Sc₃Mg₂In (space group P3̄m1, trigonal) / a learned potential, on a structure that the potential relaxed and DFT didn't / volume of the MLFF-optimized structure without DFT optimization 22.30 Å³/atom / energy of formation ΔEf from a machine-learned interatomic potential at the geometry optimized with that potential rather than DFT -0.239 eV/atom / energy relative to competing phases from a machine-learning potential, on a geometry optimized with the potential but not with DFT 1 meV/atom
LuHg3 (space group Cmcm) / isotropic Eliashberg theory in PBEsol / isotropic Eliashberg Tc 0.7 K
SrPd₂Ga (space group R3̄m, rhombohedral) / DFT-PBEsol / formation energy -0.69 eV/atom
Sc₄Re₅Al₃ (space group P6̄m2, hexagonal) / DFT-r2SCAN / formation energy -0.45 eV/atom
Ga₂PSe (space group P3̄m1, trigonal) / rev-vdW-DF2 / mass density 4.50 g/cc / formation energy with respect to competing phases 27 meV/atom
AcBO₃ (space group R3m, rhombohedral) / r²SCAN, for one domain at 0 K / magnitude of d33 along [001] 17.5 pC/N
Cd(SCN)₂ (space group C2/m, monoclinic) / DFT-r2SCAN / high-frequency dielectric constant ε∞ (r2SCAN) 3.32
TlBi₃O₄I₂ (space group Amm2, orthorhombic), gap: HSE06, wavelength: 1550, thickness: 500 / PBE with spin-orbit coupling, by independent particles and with the shift to HSE06's gap, where absorption reaches 1 per μm (remark: by direct transitions alone, 0.40 eV above the indirect gap) / threshold energy hν for an absorption coefficient of 1 per μm including the spin-orbit interaction 2.34 eV
ThRu₃Si₂ (space group P6/mmm, hexagonal), wavelength: 633, thickness: 10 / DFT-PBE / minimum principal-axis plasma energy ħω_p,min 2.74 eV / reflectance at 633 nm 57 % / plasmonic figure of merit −ε′/ε″ at 633 nm 0.00 / CIELAB L* 76 / a* (redness/greenness) 6 / b* color value (+ yellow, − blue) 0.00
KAlSi (space group P6₃/mmc, hexagonal) / r²SCAN+rVV10 / cell volume per atom 27.9 Å³/atom
ordered SiNI₀.₅Br₀.₅ (space group C2, monoclinic) / r²SCAN+rVV10 / formation energy -1.01 eV/atom
CsYHgTe₃ (space group Cmcm, orthorhombic), gap: own, wavelength: 2000, thickness: 500 / r²SCAN+rVV10 with independent particles and r²SCAN+rVV10's gap, at 2000 nm / n at 2000 nm (for ħω < direct Eg) 2.82 / optical birefringence at λ = 2000 nm (provided ħω is below the direct bandgap) 0.311
SrMg₂Ag₂ (space group I4/mmm, tetragonal) / DFT-r2SCAN / r2SCAN electron-phonon resistivity at room temperature in the lowest-resistivity direction 9.24 μΩ-cm / ratio of the largest to the smallest principal resistivity calculated with r2SCAN 1.28 / ρph(77 K) from Ziman's formula with r2SCAN 1.85 μΩ-cm / phonon-limited temperature coefficient of resistivity α (r2SCAN, 300 K) 0.353 % per K / r2SCAN Drude scattering time τ at room temperature 14.7 fs / r2SCAN plasma frequency 5.79 eV
Be₂AlAsSe₂ (space group Imm2, orthorhombic) / DFT-HSE06 / calculated minimum vertical gap between the valence and conduction bands 2.42 eV
Ca₂MgMoO₆ (space group P2₁/c, monoclinic) / r²SCAN+U / mass density 4.28 g/cc / formation energy with respect to competing phases 0 meV/atom
La₂Lu₃Pd₂Ag₂ (space group I4/mmm, tetragonal) / DFT-PBEsol / lowest optical phonon frequency at Γ 31 cm-1 / frequency of the highest optical mode at q = 0 neglecting LO–TO splitting 134 cm-1 / frequency ω for in-phase motion of lanthanum and its periodic copies 67 cm-1
RbBr₃ (space group R3̄m, rhombohedral) / r²SCAN with independent particles and HSE06's gap / ε∞ (IPA) 4.09 / spread in the absorption edge across light polarizations 0.00 eV / theoretical maximum solar cell efficiency for a film 500 nm thick 1.8 % / absorption coefficient at 589 nm 0.00 per μm
CsICl₂ (space group R3̄m, rhombohedral) / HSE06+D3 / cell volume per atom 34.1 Å³/atom [measured: volume = 35.27 Å³/atom (diffraction)]
Nd₂CoGaO₆ (space group R3̄, rhombohedral), spin-restricted / r²SCAN+U (remark: 4f levels left out) / calculated bandgap 2.56 eV
LiSr₂(BO₃)F₂ (space group P4̄2₁m, tetragonal) / DD-r²SCANH with spin-orbit coupling / DD-r²SCANH direct–fundamental gap difference Eg,dir − Eg 0.00 eV
Y₃GaS₆ (space group Cmc2₁, orthorhombic) / DFT-r2SCAN / static dielectric constant κ 12.8
YBr₃(ClO₂)₂ (space group C2/m, monoclinic) / r²SCAN+rVV10 / cell volume per atom 23.8 Å³/atom
HgHfF₆ (space group R3̄, rhombohedral) / DFT-r2SCAN / cell volume per atom 16.2 Å³/atom
Ca₃SnH₂ (space group Cmcm, orthorhombic) / DFT-r2SCAN / electron effective mass m* 0.31 m_0
SrAuIn2 (space group Cmcm) / DFT-r2SCAN / r2SCAN electron-phonon resistivity at room temperature in the lowest-resistivity direction 19.43 μΩ-cm / ratio of the largest to the smallest principal resistivity calculated with r2SCAN 1.37 / ρph(77 K) from Ziman's formula with r2SCAN 4.95 μΩ-cm / phonon-limited temperature coefficient of resistivity α (r2SCAN, 300 K) 0.342 % per K / r2SCAN Drude scattering time τ at room temperature 12.7 fs / r2SCAN plasma frequency 4.10 eV
LaIrGe (space group P6̄m2, hexagonal) / DFT-r2SCAN / magnetic moment per atom 0.00 μB per atom
WSeBr4 (space group I4) / r²SCAN+rVV10 / magnetic moment per atom 0.00 μB per atom
SbTe₃ (space group P3̄m1, trigonal) / optB86b-vdW / magnetic moment per atom 0.00 μB per atom
ordered K₁.₅NaLi₀.₅Sb (space group P6₃/mmc, hexagonal) / r²SCAN+rVV10 / formation energy -0.52 eV/atom
UTeO₆ (space group R3̄, rhombohedral) / DFT-r2SCAN / formation energy -2.10 eV/atom
YCuCl4 (space group I41/a) / r²SCAN+D4 / formation energy -1.97 eV/atom
ordered Ba₀.₅Sr₀.₅O (space group Pmmn, orthorhombic) / DFT-r2SCAN / magnetic moment per atom 0.00 μB per atom